Benchmark for In4(P2S6)3 (P21/c)

Density. Measurements give 3.24 g/cm³ (low-temperature monoclinic, single crystal). Calculations give 3.23 g/cm³ with r²SCAN+rVV10.

Volume. Experiment gives 22.39 Å³/atom (diffraction). Calculations give 22.82 Å³/atom with HSEsol, 23.43 Å³/atom with r²SCAN0, 26.49 Å³/atom with PBE, 22.47 Å³/atom with optB86b-vdW, 23 Å³/atom with rVV10, 25.45 Å³/atom with HSE06, 22.7 Å³/atom with PBEsol, 21.39 Å³/atom with HSE06+D3, 25.44 Å³/atom with PBE0, 23.74 Å³/atom with LAK, 21.13 Å³/atom with LDA, 24.89 Å³/atom with BEEF-vdW, 22.26 Å³/atom with vdW-DF3-opt2 and 23.67 Å³/atom with r²SCAN.